Calculated properties

formula  space group  system  method  cell volume per atom [Å3/atom]  measured
delafossite LaCuO₂  -  -  DFT-PBE  18  volume = 18.10 Å³/atom (diffraction)
tetragonal ordered Sn₀.₁Si₀.₄Ge₀.₅  I4̄  -  DFT-PBEsol  23  -
tetragonal zirconium selenide ZrSe₂  I4̄2d  -  MACE-MPA-0 (machine-learned potential)  37  -
In5PAs4  Cm  -1.5% biaxial strain in the (001) plane  DFT-r2SCAN  27  -
tetragonal titanium vanadium oxide TiVO₄  I4̄m2  uniaxial [001] strain of -1%  CHGNet 0.3.0 (machine-learned potential)  12  -
BiSb  P63mc  -  DFT (LDA)  39  -
monoclinic ordered GeSe₀.₃₇₅Te₀.₆₂₅  Cm  ε_biax = -1.5% in the (001) plane  DFT-PBEsol  24  -
Sr3TiRu2O9  Cmmm  -  DFT-PBE  12  -
trigonal Ge₃N₄  P31c  ε_biax = -0.8% in the (0001) plane  DFT-PBEsol  12  -
Ba3NP  Pm-3m  -  PET-OMat-S (machine-learned potential)  32  -
Ge2SiN4  R3m  +1.5% biaxial strain in the (11-20) plane  DFT-PBEsol  10  -
rhombohedral zirconium niobium nitride Zr₄NbN₅  R3̄m  -  DFT-r2SCAN  12  -
rhombohedral LuAgPF  R3m  at 8 GPa  SevenNet-l3i5+D3(BJ) (machine-learned potential)  15  -
tetragonal Ta-Co-Al compound TaCo₂Al  P4/mmm  -  DFT-PBEsol  13  -
Co2Cu  P4/mmm  -  PET-OMat-S (machine-learned potential)  14  -
orthorhombic barium strontium nickel oxide Ba₂SrNi₂O₅  Immm  -  PBE+U  16  -
orthorhombic manganese cobalt platinum germanide Mn₃Co₂PtGe₆  Cmmm  -  PET-OMat-S (machine-learned potential)  15  -
cubic lanthanum iron telluride LaFeTe₃  Pm3̄m  -  SevenNet-l3i5 (machine-learned potential)  25  -
monoclinic ordered Ge₀.₅Si₀.₅O₂  C2  ε_biax = +2.4% in the (001) plane  DFT-PBEsol  16  -
rhombohedral ordered Ge₀.₇₅Si₀.₂₅  R3̄m  -  PET-OMat-S (machine-learned potential)  23  -
In4PAs2Sb  Aem2  -  PET-OMat-S+D3(BJ) (machine-learned potential)  29  -
tetragonal lead iron zirconium oxide PbFe₂ZrO₆  P4/mmm  at 6 GPa  DFT-PBEsol  10  -
W3MoS8  P-6m2  -1.5% biaxial strain in the (0001) plane  PBE+D3(BJ)  17  -
NaLiTa2O4  P-3m1  -0.8% biaxial strain in the (0001) plane  PET-OMat-S (machine-learned potential)  10  -
monoclinic Li₃TaSe₂Te₂  Cm  -  DFT-PBEsol  32  -
trigonal K₂BaMgP₂O₈  P3̄m1  ε_biax = -0.5% in the (0001) plane  DFT-r2SCAN  13  -
orthorhombic manganese iron palladium boride MnFe₂PdB₂  Cmm2  -  SevenNet-l3i5 (machine-learned potential)  10  -
trigonal GeHfO₄  P321  -  MACE-MPA-0 (machine-learned potential)  23  GeHfO4 (I41/a): volume = 10.34 Å³/atom (diffraction)
rhombohedral chromium sulfide Cr₂S₃  R3̄  uniaxial [0001] strain of +1.6%  CHGNet 0.3.0 (machine-learned potential)  18  -
orthorhombic Mn-Fe-Pt-Ni compound MnFePtNi  Pmmm  ε_biax = -2.4% in the (001) plane  PET-OMat-S (machine-learned potential)  12  -
YbH2  Pnma  -  MACE-MPA-0 (machine-learned potential)  11  volume = 11.78 Å³/atom (diffraction)
orthorhombic lanthanum scandium nitride La₂Sc₃N₅  Immm  -  DFT-PBEsol  14  -